Relaxed structures from a DFT study of Bi on Se's site in Sb2Se3 (Pnma)

They can include metastable forms and reference structures, such as a clean host or a free molecule. Learned potentials proposed many of the starting structures, and made any amorphous part.

A periodic cell (BiSb24Se35, charge +2, atomic moments summing to 0.7 μB), relaxed in r2SCAN+rVV10:
60
Lattice="0 0 -11.609 0 -11.9659 0 -12.0115 0 0" pbc="T T T"
Sb -4.272 -8.937 -11.206
Sb -4.249 -4.96 -11.195
Sb -4.194 -0.972 -11.246
Se -10.561 -8.992 -10.948
Se -10.481 -4.993 -10.914
Se -10.384 -0.869 -10.687
Se -6.549 -0.994 -10.154
Se -6.631 -8.961 -10.114
Se -6.627 -4.967 -10.13
Sb -11.75 -6.97 -9.659
Sb -11.856 -10.832 -9.472
Sb -11.685 -3.019 -9.45
Se -3.392 -10.956 -9.418
Se -3.449 -6.958 -9.384
Se -3.407 -2.977 -9.404
Bi -9.109 -11.54 -8.533
Se -9.547 -7.04 -8.066
Se -9.48 -3.035 -7.97
Sb -5.515 -10.938 -7.842
Sb -5.612 -6.937 -7.826
Sb -5.566 -2.956 -7.829
Se -0.763 -8.979 -7.313
Se -0.62 -4.966 -7.312
Se -0.666 -1.024 -7.253
Se -4.467 -8.923 -6.421
Se -4.454 -4.951 -6.415
Se -4.442 -0.961 -6.41
Sb -10.23 -5.086 -6.281
Sb -10.439 -8.878 -6.206
Sb -10.358 -1.154 -6.083
Sb -1.759 -3.03 -5.362
Se -7.631 -10.994 -5.263
Sb -1.806 -10.951 -5.323
Sb -1.819 -6.957 -5.303
Se -7.584 -7.003 -5.221
Se -7.562 -3.015 -5.215
Se -11.306 -7.061 -4.416
Se -11.416 -10.983 -4.277
Se -11.355 -3.044 -4.285
Sb -6.438 -9.008 -3.886
Sb -6.436 -0.995 -3.886
Sb -6.406 -5.013 -3.833
Se -2.495 -8.93 -3.53
Se -2.397 -5.008 -3.499
Se -2.508 -1.043 -3.534
Se -8.59 -8.965 -2.268
Se -8.583 -0.991 -2.261
Se -8.568 -4.977 -2.247
Sb -0.334 -0.932 -2.075
Sb -0.293 -8.966 -1.917
Sb -0.235 -4.946 -1.797
Se -5.328 -10.955 -1.542
Se -5.377 -6.982 -1.534
Se -5.356 -2.978 -1.545
Se -1.556 -10.931 -0.713
Se -1.527 -6.934 -0.604
Se -1.423 -2.935 -0.577
Sb -7.722 -10.956 -0.543
Sb -7.744 -6.971 -0.454
Sb -7.721 -2.993 -0.467

A periodic cell (BiSb24Se35, charge +5), relaxed in r2SCAN+rVV10 with forces of up to 0.10 eV/Å left:
60
Lattice="0 0 -11.609 0 -11.9659 0 -12.0115 0 0" pbc="T T T"
Sb -4.278 -5.032 -11.22
Sb -4.288 -9.015 -11.067
Sb -4.3 -1.061 -11.101
Se -10.597 -0.874 -10.885
Se -10.566 -9.129 -10.81
Se -10.524 -4.971 -10.806
Se -6.709 -5.046 -10.159
Sb -0.291 -10.966 -10.043
Se -6.649 -8.862 -9.93
Se -6.652 -1.221 -9.938
Bi -8.505 -11.028 -9.802
Sb -11.723 -6.959 -9.382
Se -3.483 -3.051 -9.354
Sb -11.74 -2.985 -9.443
Se -3.477 -11.023 -9.296
Se -3.484 -7.013 -9.346
Se -9.464 -7.014 -7.979
Se -9.488 -2.874 -8.01
Sb -5.604 -6.935 -7.687
Sb -5.6 -3.079 -7.696
Sb -5.604 -10.984 -7.624
Se -0.566 -4.958 -7.334
Se -0.607 -8.963 -7.207
Se -0.663 -0.897 -7.232
Sb -10.14 -4.919 -6.355
Se -4.441 -8.951 -6.343
Se -4.368 -5.009 -6.316
Se -4.454 -1.049 -6.346
Sb -10.344 -8.795 -5.975
Sb -10.402 -1.046 -6.033
Sb -1.76 -10.879 -5.372
Se -7.541 -11.048 -5.284
Sb -1.741 -6.859 -5.292
Sb -1.77 -2.936 -5.299
Se -7.546 -7.022 -5.158
Se -7.553 -3.116 -5.159
Se -11.277 -6.926 -4.303
Se -11.295 -2.906 -4.336
Se -11.444 -10.917 -4.181
Sb -6.312 -9.031 -3.963
Sb -6.33 -1.085 -3.968
Sb -6.338 -5.052 -3.741
Se -2.518 -8.854 -3.526
Se -2.329 -4.911 -3.467
Se -2.535 -0.999 -3.536
Se -8.645 -8.97 -2.415
Se -8.658 -1.1 -2.405
Se -8.564 -5.046 -2.214
Sb -0.34 -8.818 -2.065
Sb -0.343 -0.986 -2.082
Sb -0.222 -4.908 -1.64
Se -5.39 -11.023 -1.527
Se -5.394 -7.064 -1.463
Se -5.394 -3.013 -1.468
Sb -7.864 -11.021 -1.094
Se -1.634 -10.875 -0.778
Se -1.513 -6.901 -0.527
Se -1.5 -2.895 -0.514
Sb -7.755 -6.965 -0.396
Sb -7.764 -3.141 -0.402

A periodic cell (BiSb24Se35, charge +4, atomic moments summing to 0.6 μB), relaxed in r2SCAN+rVV10:
60
Lattice="0 0 -11.609 0 -11.9659 0 -12.0115 0 0" pbc="T T T"
Sb -4.289 -5.014 -11.199
Sb -4.311 -9.018 -11.099
Sb -4.333 -1.027 -11.107
Se -10.528 -4.98 -10.811
Se -10.573 -0.866 -10.797
Se -10.552 -9.123 -10.736
Se -6.716 -5.027 -10.172
Sb -0.289 -10.964 -9.987
Se -6.688 -1.195 -9.951
Se -6.665 -8.858 -9.946
Bi -8.582 -11.001 -9.558
Sb -11.761 -2.995 -9.459
Sb -11.752 -6.977 -9.395
Se -3.471 -7 -9.367
Se -3.479 -3.036 -9.369
Se -3.501 -11.011 -9.318
Se -9.489 -6.994 -7.982
Se -9.512 -2.913 -8.007
Sb -5.603 -6.936 -7.719
Sb -5.6 -3.057 -7.699
Sb -5.613 -10.977 -7.59
Se -0.591 -4.955 -7.272
Se -0.616 -8.971 -7.221
Se -0.672 -0.916 -7.239
Se -4.436 -8.932 -6.35
Se -4.36 -4.996 -6.333
Sb -10.153 -4.936 -6.318
Se -4.429 -1.042 -6.346
Sb -10.382 -1.044 -6.082
Sb -10.335 -8.818 -6.018
Sb -1.767 -10.907 -5.354
Se -7.524 -11.049 -5.277
Sb -1.734 -6.879 -5.299
Sb -1.755 -2.963 -5.323
Se -7.531 -7.009 -5.202
Se -7.523 -3.113 -5.202
Se -11.276 -6.966 -4.305
Se -11.284 -2.881 -4.331
Se -11.432 -10.919 -4.2
Sb -6.343 -9.02 -3.921
Sb -6.341 -1.085 -3.919
Sb -6.334 -5.051 -3.785
Se -2.509 -8.885 -3.51
Se -2.312 -4.928 -3.478
Se -2.506 -0.999 -3.521
Se -8.649 -8.964 -2.424
Se -8.656 -1.104 -2.437
Se -8.572 -5.039 -2.255
Sb -0.328 -8.85 -2.064
Sb -0.309 -0.989 -2.086
Sb -0.202 -4.92 -1.655
Se -5.328 -11.009 -1.604
Se -5.405 -7.056 -1.483
Se -5.409 -3.003 -1.491
Sb -7.826 -11.023 -1.007
Se -1.608 -10.89 -0.74
Se -1.495 -6.913 -0.541
Sb -7.79 -3.111 -0.46
Se -1.475 -2.901 -0.531
Sb -7.775 -6.972 -0.444

A periodic cell (BiSb24Se35, charge -1), relaxed in r2SCAN+rVV10:
60
Lattice="0 0 -11.609 0 -11.9659 0 -12.0115 0 0" pbc="T T T"
Sb -4.255 -4.966 -11.158
Sb -4.194 -9.007 -11.06
Sb -4.196 -0.937 -11.052
Se -10.531 -9.019 -11.015
Se -10.512 -5.028 -11.017
Se -10.541 -1.033 -11.008
Se -6.602 -8.994 -10.028
Se -6.584 -4.975 -9.977
Se -6.607 -0.982 -10.03
Sb -11.84 -11.005 -9.727
Sb -11.708 -7.011 -9.673
Sb -11.72 -3.036 -9.672
Se -3.309 -10.969 -9.347
Se -3.409 -6.981 -9.3
Se -3.415 -2.97 -9.292
Se -9.632 -10.983 -8.148
Se -9.527 -6.997 -8.117
Se -9.536 -3.007 -8.124
Sb -5.59 -6.954 -7.777
Sb -5.599 -2.98 -7.781
Sb -5.73 -10.933 -7.637
Se -0.737 -0.998 -7.36
Se -0.725 -8.967 -7.345
Se -0.661 -4.986 -7.33
Se -4.44 -8.935 -6.375
Se -4.455 -4.958 -6.378
Se -4.46 -0.965 -6.374
Sb -10.327 -9.012 -6.323
Sb -10.281 -5.01 -6.314
Sb -10.346 -1.01 -6.338
Sb -1.793 -10.941 -5.42
Sb -1.767 -6.965 -5.389
Sb -1.774 -2.973 -5.379
Bi -7.754 -10.996 -5.302
Se -7.565 -6.989 -5.156
Se -7.576 -3.075 -5.165
Se -11.386 -10.975 -4.417
Se -11.374 -6.971 -4.371
Se -11.382 -3.001 -4.37
Sb -6.314 -1.127 -3.85
Sb -6.312 -8.921 -3.807
Sb -6.402 -5.024 -3.793
Se -2.48 -8.959 -3.58
Se -2.51 -4.972 -3.564
Se -2.485 -0.979 -3.578
Se -8.474 -8.957 -2.18
Se -8.534 -5.001 -2.171
Se -8.48 -1.024 -2.203
Sb -0.288 -8.921 -2.03
Sb -0.333 -4.944 -2.018
Sb -0.295 -0.976 -2.035
Se -5.305 -10.969 -1.446
Se -5.33 -6.946 -1.374
Se -5.337 -3.029 -1.391
Se -1.509 -10.925 -0.724
Se -1.533 -6.949 -0.684
Se -1.542 -2.938 -0.685
Sb -7.68 -10.998 -0.413
Sb -7.716 -3.005 -0.379
Sb -7.705 -7.018 -0.346

A periodic cell (BiSb24Se35, charge +1), relaxed in r2SCAN+rVV10 with forces of up to 0.12 eV/Å left:
60
Lattice="0 0 -11.609 0 -11.9659 0 -12.0115 0 0" pbc="T T T"
Sb -4.224 -8.9 -11.177
Sb -4.181 -4.937 -11.173
Sb -4.213 -0.966 -11.208
Se -10.45 -8.992 -10.953
Se -10.471 -5.035 -10.981
Se -10.432 -1.058 -10.987
Se -6.636 -4.864 -10.136
Se -6.574 -0.984 -10.072
Se -6.566 -8.935 -9.981
Sb -11.65 -11.012 -9.708
Sb -11.692 -3.024 -9.684
Sb -11.709 -7.005 -9.649
Se -3.44 -10.952 -9.32
Se -3.469 -6.919 -9.293
Se -3.416 -2.97 -9.334
Sb -5.697 -10.886 -8.056
Se -9.539 -3.014 -8.066
Se -9.497 -10.986 -8.02
Se -9.547 -6.985 -8.04
Sb -5.629 -3.025 -7.9
Sb -5.633 -6.97 -7.746
Se -0.707 -8.972 -7.303
Se -0.684 -4.97 -7.268
Se -0.767 -0.99 -7.332
Se -4.475 -0.985 -6.502
Se -4.587 -8.987 -6.405
Se -4.469 -4.956 -6.372
Sb -10.345 -8.962 -6.265
Sb -10.305 -5.008 -6.257
Sb -10.395 -1.052 -6.33
Sb -1.814 -10.923 -5.379
Sb -1.787 -6.937 -5.366
Sb -1.784 -2.961 -5.338
Se -7.56 -3.16 -5.164
Se -7.573 -7.085 -5.138
Bi -7.997 -11.337 -4.722
Se -11.453 -10.961 -4.315
Se -11.409 -6.976 -4.319
Se -11.412 -2.981 -4.281
Sb -5.898 -1.334 -4.278
Sb -6.297 -5.121 -3.941
Sb -6.298 -9.021 -3.765
Se -2.542 -8.955 -3.539
Se -2.518 -4.974 -3.529
Se -2.506 -0.952 -3.523
Se -8.616 -0.676 -2.342
Se -8.5 -8.9 -2.185
Se -8.46 -4.995 -2.212
Sb -0.368 -8.936 -2.002
Sb -0.34 -4.954 -1.997
Sb -0.302 -0.958 -2.022
Se -5.324 -10.924 -1.415
Se -5.313 -6.959 -1.382
Se -5.221 -2.996 -1.446
Se -1.496 -10.929 -0.595
Se -1.532 -6.94 -0.61
Se -1.504 -2.952 -0.624
Sb -7.748 -6.929 -0.456
Sb -7.75 -10.92 -0.449
Sb -7.582 -3.06 -0.425

A periodic cell (BiSb24Se35, atomic moments summing to 0.7 μB), relaxed in r2SCAN+rVV10:
60
Lattice="0 0 -11.609 0 -11.9659 0 -12.0115 0 0" pbc="T T T"
Sb -4.225 -8.949 -11.146
Sb -4.227 -4.97 -11.112
Sb -4.231 -1.001 -11.133
Se -10.499 -9.019 -11.005
Se -10.503 -5.037 -11.007
Se -10.512 -1.051 -11.004
Se -6.597 -8.982 -10.052
Se -6.607 -4.988 -10.012
Se -6.602 -0.979 -10.03
Sb -11.741 -11.008 -9.7
Sb -11.704 -7.018 -9.664
Sb -11.716 -3.033 -9.669
Se -3.393 -10.959 -9.346
Se -3.424 -6.983 -9.297
Se -3.428 -2.974 -9.286
Se -9.572 -10.985 -8.106
Se -9.524 -6.99 -8.094
Se -9.536 -3.017 -8.101
Sb -5.599 -10.93 -7.838
Sb -5.605 -6.943 -7.771
Sb -5.617 -2.976 -7.77
Se -0.74 -1 -7.359
Se -0.731 -8.968 -7.345
Se -0.675 -4.985 -7.313
Se -4.449 -8.943 -6.41
Se -4.459 -4.952 -6.368
Se -4.512 -0.947 -6.371
Sb -10.347 -8.977 -6.312
Sb -10.294 -5.004 -6.293
Sb -10.361 -1.034 -6.326
Sb -1.784 -10.945 -5.395
Sb -1.766 -6.959 -5.388
Sb -1.776 -2.977 -5.38
Bi -7.775 -10.993 -5.213
Se -7.565 -3.074 -5.16
Se -7.535 -7.004 -5.148
Se -11.382 -10.975 -4.375
Se -11.382 -6.986 -4.346
Se -11.39 -2.995 -4.347
Sb -6.234 -8.913 -3.808
Sb -6.361 -5.023 -3.849
Sb -6.3 -1.137 -3.819
Se -2.513 -8.965 -3.577
Se -2.515 -4.973 -3.565
Se -2.517 -0.977 -3.574
Se -8.444 -8.976 -2.242
Se -8.501 -4.988 -2.191
Se -8.475 -1.02 -2.213
Sb -0.342 -8.941 -2.016
Sb -0.345 -4.954 -2.017
Sb -0.343 -0.97 -2.025
Se -5.306 -10.974 -1.452
Se -5.32 -6.935 -1.381
Se -5.328 -3.023 -1.374
Se -1.548 -10.929 -0.67
Se -1.537 -6.943 -0.659
Se -1.543 -2.947 -0.663
Sb -7.697 -10.979 -0.435
Sb -7.72 -6.984 -0.396
Sb -7.725 -3.019 -0.382

A periodic cell (BiSb48Se71, charge -1), relaxed in r2SCAN+rVV10:
120
Lattice="0 11.9659 11.609 0 11.9659 -11.609 -12.0115 0 11.609" pbc="T T T"
Se -0.728 10.958 -7.32
Se -0.727 14.965 -7.316
Sb -1.792 12.964 -5.364
Sb -1.765 8.967 -5.344
Sb -6.365 10.961 -3.738
Se -2.528 6.979 -3.52
Se -2.519 10.964 -3.531
Se -2.518 14.958 -3.532
Se -8.528 10.963 -2.171
Sb -0.339 3.001 -1.969
Sb -0.351 6.992 -1.961
Sb -0.328 10.964 -1.987
Sb -0.326 14.953 -1.986
Sb -0.35 18.924 -1.962
Se -5.363 16.949 -1.451
Se -5.362 8.972 -1.445
Se -5.355 12.96 -1.436
Se -1.536 4.999 -0.609
Se -1.53 8.993 -0.611
Se -1.49 12.96 -0.63
Se -1.53 16.926 -0.611
Se -1.535 20.923 -0.61
Sb -7.713 8.988 -0.358
Sb -7.717 12.956 -0.357
Sb -4.249 6.997 0.496
Sb -4.252 18.943 0.481
Sb -4.2 11.03 0.571
Sb -4.199 14.909 0.57
Se -10.518 10.971 0.652
Se -6.608 7.023 1.608
Se -6.622 10.98 1.573
Se -6.624 14.947 1.568
Se -6.611 18.903 1.593
Sb -11.766 12.965 1.964
Se -3.458 5.004 2.312
Se -3.435 9.012 2.335
Se -3.348 12.968 2.276
Se -3.438 16.922 2.329
Se -3.458 20.923 2.307
Se -9.58 12.96 3.519
Se -9.496 8.964 3.55
Se -9.494 16.957 3.554
Sb -5.634 5.003 3.855
Sb -5.617 8.984 3.863
Sb -5.618 16.953 3.86
Sb -5.633 20.932 3.852
Sb -5.761 12.969 4.003
Se -0.643 6.986 4.329
Se -0.632 10.971 4.345
Se -0.63 14.95 4.345
Se -0.642 18.935 4.327
Se -4.486 2.994 5.239
Se -4.459 6.982 5.239
Se -4.434 10.985 5.235
Se -4.437 14.95 5.237
Se -4.46 18.948 5.236
Se -4.487 22.924 5.241
Sb -10.339 10.957 5.33
Sb -10.337 14.955 5.336
Sb -10.268 6.981 5.373
Sb -10.268 18.94 5.374
Sb -1.765 4.991 6.265
Sb -1.737 8.972 6.282
Sb -1.729 12.961 6.278
Sb -1.738 16.95 6.279
Bi -7.754 12.964 6.352
Se -7.542 0.991 6.498
Se -7.549 4.973 6.493
Se -7.55 8.929 6.466
Se -7.552 16.991 6.469
Se -7.55 20.942 6.494
Se -11.362 4.989 7.327
Se -11.378 8.971 7.293
Se -11.394 12.961 7.262
Se -11.378 16.951 7.293
Sb -6.373 6.946 7.849
Sb -6.282 10.866 7.778
Sb -6.28 15.054 7.789
Sb -6.377 18.966 7.847
Sb -6.364 2.982 7.868
Se -2.528 6.98 8.091
Se -2.517 10.963 8.086
Se -2.515 14.961 8.085
Se -8.528 2.984 9.435
Se -8.527 6.981 9.431
Se -8.45 10.94 9.415
Se -8.45 14.985 9.419
Se -8.524 18.937 9.439
Sb -0.339 10.954 9.639
Se -5.332 8.928 10.245
Se -5.313 12.964 10.181
Se -5.329 16.998 10.258
Se -1.542 12.962 10.974
Sb -7.714 4.961 11.246
Sb -7.733 8.959 11.24
Sb -7.705 12.954 11.191
Sb -7.732 16.949 11.248
Sb -4.246 10.973 12.106
Sb -4.25 14.968 12.099
Se -10.517 2.99 12.26
Se -10.483 6.992 12.258
Se -10.466 10.97 12.256
Se -10.467 14.953 12.255
Se -10.484 18.933 12.26
Se -6.623 10.967 13.169
Se -6.62 14.956 13.177
Sb -11.678 5.002 13.612
Sb -11.652 8.988 13.616
Sb -11.668 12.963 13.606
Sb -11.652 16.939 13.617
Sb -11.683 20.927 13.609
Se -3.469 12.962 13.922
Se -9.475 8.979 15.183
Se -9.481 12.96 15.188
Se -9.475 16.942 15.183
Sb -5.647 12.964 15.473
Sb -10.255 10.97 16.994
Sb -10.254 14.949 16.996
Se -11.362 8.968 18.94
Se -11.354 12.962 18.947

A periodic cell (BiSb48Se71, charge +1), relaxed in r2SCAN+rVV10:
120
Lattice="0 11.9659 11.609 0 11.9659 -11.609 -12.0115 0 11.609" pbc="T T T"
Se -0.75 10.968 -7.374
Se -0.684 14.956 -7.335
Sb -1.779 8.969 -5.356
Sb -1.808 12.967 -5.388
Sb -6.333 10.942 -3.839
Se -2.538 6.966 -3.558
Se -2.555 10.964 -3.559
Se -2.557 14.959 -3.569
Se -8.531 10.949 -2.266
Sb -0.363 2.996 -2.01
Sb -0.356 6.983 -2.013
Sb -0.349 10.972 -2.022
Sb -0.385 14.938 -2.006
Sb -0.365 18.924 -1.996
Se -5.351 8.971 -1.477
Se -5.365 12.966 -1.508
Se -5.358 16.905 -1.489
Se -1.527 4.994 -0.638
Se -1.526 8.973 -0.644
Se -1.547 12.951 -0.636
Se -1.559 16.937 -0.633
Se -1.534 20.935 -0.644
Sb -7.764 8.964 -0.497
Sb -7.753 12.941 -0.477
Sb -4.25 10.96 0.358
Sb -4.273 15.05 0.428
Sb -4.251 19.009 0.386
Sb -4.19 6.921 0.455
Se -10.477 10.958 0.611
Se -6.609 10.976 1.492
Se -6.64 14.94 1.544
Se -6.561 7.028 1.582
Sb -11.652 12.969 1.947
Se -3.433 9.007 2.229
Se -3.47 12.97 2.238
Se -3.492 20.916 2.248
Se -3.421 4.981 2.268
Se -3.565 16.991 2.272
Se -9.502 8.961 3.519
Sb -5.719 13.013 3.518
Se -9.482 12.952 3.562
Se -9.489 16.948 3.553
Sb -5.631 8.873 3.661
Sb -5.624 4.951 3.754
Sb -5.669 20.947 3.815
Sb -5.694 16.955 3.913
Se -0.645 6.983 4.305
Se -0.634 10.96 4.299
Se -0.65 14.948 4.284
Se -0.665 18.94 4.287
Se -4.411 10.983 5.03
Se -4.479 2.955 5.17
Se -4.46 6.97 5.162
Se -4.616 14.927 5.188
Se -4.485 18.952 5.217
Se -4.495 22.899 5.178
Sb -10.294 6.95 5.325
Sb -10.382 10.919 5.278
Sb -10.328 14.99 5.335
Sb -10.275 18.953 5.362
Sb -1.767 4.997 6.227
Sb -1.73 8.964 6.229
Sb -1.735 12.958 6.235
Sb -1.764 16.943 6.224
Se -7.554 0.955 6.424
Se -7.559 4.927 6.393
Se -7.536 8.864 6.407
Se -7.554 20.92 6.442
Se -7.562 16.933 6.482
Bi -7.901 12.633 6.848
Se -11.388 4.98 7.269
Se -11.398 8.971 7.285
Sb -5.798 10.651 7.265
Se -11.443 12.954 7.274
Se -11.39 16.945 7.278
Sb -6.34 2.942 7.727
Sb -6.313 6.885 7.662
Sb -6.36 18.933 7.771
Sb -6.296 14.978 7.875
Se -2.535 6.979 8.045
Se -2.54 14.95 8.044
Se -2.49 10.98 8.054
Se -8.648 11.34 9.159
Se -8.542 2.942 9.293
Se -8.488 6.951 9.317
Se -8.492 15.085 9.442
Se -8.529 18.936 9.383
Sb -0.323 10.965 9.623
Se -5.282 8.958 10.136
Se -5.355 12.986 10.157
Se -5.341 16.997 10.21
Sb -7.809 4.965 11.011
Se -1.516 12.964 10.984
Sb -7.791 12.987 11.098
Sb -7.617 8.878 11.235
Sb -7.724 16.982 11.254
Sb -4.253 10.97 12.047
Sb -4.253 14.912 12.026
Se -10.465 3.001 12.217
Se -10.45 6.981 12.21
Se -10.451 10.963 12.195
Se -10.484 14.959 12.222
Se -10.497 18.936 12.222
Se -6.713 7.016 12.988
Se -6.64 10.948 13.099
Se -6.599 14.976 13.168
Sb -11.645 4.998 13.567
Sb -11.63 8.984 13.56
Sb -11.641 12.948 13.557
Sb -11.687 16.943 13.579
Sb -11.687 20.932 13.566
Se -3.478 12.943 13.866
Se -9.48 12.953 15.144
Se -9.499 16.952 15.132
Se -9.474 8.966 15.153
Sb -5.659 12.95 15.398
Sb -10.282 14.946 16.942
Sb -10.264 10.965 16.953
Se -11.364 8.969 18.91
Se -11.363 12.968 18.892

A periodic cell (BiSb48Se71, atomic moments summing to 0.7 μB), relaxed in r2SCAN+rVV10:
120
Lattice="0 11.9659 11.609 0 11.9659 -11.609 -12.0115 0 11.609" pbc="T T T"
Se -0.716 10.964 -7.326
Se -0.714 14.962 -7.322
Sb -1.784 12.967 -5.353
Sb -1.762 8.967 -5.34
Sb -6.362 10.968 -3.777
Se -2.526 6.979 -3.523
Se -2.534 10.968 -3.53
Se -2.533 14.961 -3.53
Se -8.53 10.962 -2.202
Sb -0.34 2.999 -1.969
Sb -0.352 6.992 -1.964
Sb -0.354 10.972 -1.973
Sb -0.351 14.95 -1.976
Sb -0.354 18.934 -1.966
Se -5.366 12.963 -1.457
Se -5.36 8.987 -1.439
Se -5.36 16.94 -1.438
Se -1.532 4.997 -0.611
Se -1.534 8.987 -0.606
Se -1.531 12.962 -0.608
Se -1.533 16.937 -0.61
Se -1.535 20.93 -0.611
Sb -7.741 8.969 -0.394
Sb -7.744 12.959 -0.399
Sb -4.244 6.98 0.493
Sb -4.251 10.959 0.473
Sb -4.25 14.976 0.475
Sb -4.243 18.961 0.49
Se -10.504 10.966 0.642
Se -6.624 7.007 1.573
Se -6.623 10.992 1.564
Se -6.623 14.936 1.563
Se -6.621 18.92 1.575
Sb -11.729 12.966 1.962
Se -3.465 4.999 2.303
Se -3.462 9 2.309
Se -3.422 12.962 2.265
Se -3.462 16.935 2.304
Se -3.465 20.934 2.304
Se -9.55 12.964 3.528
Se -9.49 8.97 3.552
Se -9.487 16.956 3.557
Sb -5.604 12.973 3.793
Sb -5.641 4.999 3.852
Sb -5.634 8.977 3.853
Sb -5.631 16.962 3.854
Sb -5.641 20.942 3.853
Se -0.644 6.986 4.329
Se -0.634 10.973 4.338
Se -0.632 14.955 4.339
Se -0.645 18.941 4.327
Se -4.48 2.998 5.225
Se -4.46 6.985 5.226
Se -4.454 10.981 5.213
Se -4.449 14.951 5.213
Se -4.459 18.948 5.226
Se -4.481 22.936 5.226
Sb -10.341 10.944 5.327
Sb -10.339 14.975 5.335
Sb -10.271 6.976 5.372
Sb -10.271 18.95 5.375
Sb -1.759 4.996 6.266
Sb -1.739 8.981 6.272
Sb -1.734 12.967 6.28
Sb -1.737 16.95 6.27
Bi -7.757 12.96 6.384
Se -7.545 0.996 6.476
Se -7.549 4.977 6.472
Se -7.543 8.927 6.473
Se -7.531 16.993 6.472
Se -7.549 20.945 6.47
Se -11.362 4.994 7.323
Se -11.379 8.979 7.302
Se -11.398 12.962 7.285
Se -11.379 16.948 7.307
Sb -6.359 2.98 7.833
Sb -6.358 6.948 7.812
Sb -6.26 10.856 7.796
Sb -6.248 15.055 7.797
Sb -6.357 18.969 7.813
Se -2.528 6.983 8.084
Se -2.524 10.968 8.083
Se -2.519 14.962 8.084
Se -8.528 2.995 9.406
Se -8.51 6.971 9.418
Se -8.451 10.953 9.391
Se -8.444 14.966 9.386
Se -8.509 18.951 9.417
Sb -0.345 10.96 9.638
Se -5.322 8.929 10.228
Se -5.305 12.963 10.161
Se -5.32 17.002 10.225
Se -1.538 12.964 10.98
Sb -7.741 4.983 11.214
Sb -7.712 8.96 11.239
Sb -7.697 12.959 11.176
Sb -7.711 16.953 11.233
Sb -4.24 10.976 12.087
Sb -4.239 14.959 12.086
Se -10.499 2.997 12.252
Se -10.474 6.994 12.255
Se -10.457 10.971 12.253
Se -10.455 14.954 12.251
Se -10.475 18.935 12.252
Se -6.617 10.966 13.157
Se -6.616 14.962 13.157
Sb -11.668 5.003 13.605
Sb -11.65 8.988 13.616
Sb -11.632 12.964 13.61
Sb -11.646 16.94 13.612
Sb -11.673 20.926 13.6
Se -3.468 12.967 13.91
Se -9.476 8.978 15.184
Se -9.47 12.963 15.191
Se -9.474 16.947 15.182
Sb -5.645 12.97 15.458
Sb -10.264 10.97 16.997
Sb -10.261 14.955 16.999
Se -11.364 8.97 18.933
Se -11.357 12.965 18.94

A periodic cell (BiSb24Se35, charge +1), relaxed in r2SCAN+rVV10 with forces of up to 0.12 eV/Å left:
60
Lattice="0 0 -11.609 0 -11.9659 0 -12.0115 0 0" pbc="T T T"
Sb -4.203 -8.958 -11.152
Sb -4.19 -4.988 -11.132
Sb -4.252 -1.035 -11.138
Se -10.433 -9.044 -10.988
Se -10.478 -5.064 -10.965
Se -10.485 -1.094 -10.964
Se -6.579 -8.985 -10.06
Se -6.67 -5.101 -10.122
Se -6.603 -0.982 -9.975
Sb -11.657 -11.025 -9.687
Sb -11.674 -7.061 -9.649
Sb -11.709 -3.068 -9.634
Se -3.456 -10.974 -9.294
Se -3.43 -6.99 -9.301
Se -3.515 -3.033 -9.262
Se -9.525 -11.008 -8.026
Sb -5.703 -10.951 -7.989
Se -9.526 -7.014 -8.035
Se -9.551 -3.037 -8.036
Sb -5.621 -6.934 -7.78
Sb -5.687 -2.96 -7.687
Se -0.755 -9.001 -7.306
Se -0.683 -5.023 -7.266
Se -0.738 -1.024 -7.31
Se -4.436 -8.933 -6.467
Se -4.649 -0.936 -6.355
Sb -10.385 -8.978 -6.281
Se -4.474 -4.956 -6.34
Sb -10.379 -1.064 -6.267
Sb -10.313 -5.014 -6.237
Sb -1.827 -10.99 -5.372
Sb -1.777 -6.987 -5.328
Sb -1.8 -3.02 -5.348
Se -7.526 -6.952 -5.142
Se -7.583 -3.018 -5.114
Bi -7.981 -10.817 -4.838
Se -11.461 -11.007 -4.323
Se -11.4 -7.019 -4.282
Se -11.42 -3.022 -4.304
Sb -5.999 -8.836 -4.098
Sb -6.324 -4.974 -3.861
Sb -6.314 -1.085 -3.729
Se -2.512 -9.005 -3.525
Se -2.524 -5 -3.51
Se -2.557 -1.022 -3.532
Se -8.493 -9.33 -2.511
Se -8.486 -4.992 -2.166
Se -8.52 -1.1 -2.153
Sb -0.33 -8.993 -1.972
Sb -0.351 -4.99 -1.969
Sb -0.388 -1.014 -1.99
Se -5.299 -11.017 -1.44
Se -5.233 -6.959 -1.428
Se -5.336 -3.016 -1.338
Se -1.535 -10.97 -0.591
Se -1.518 -6.985 -0.602
Se -1.557 -2.999 -0.599
Sb -7.721 -11.017 -0.494
Sb -7.577 -6.888 -0.358
Sb -7.762 -3.046 -0.384
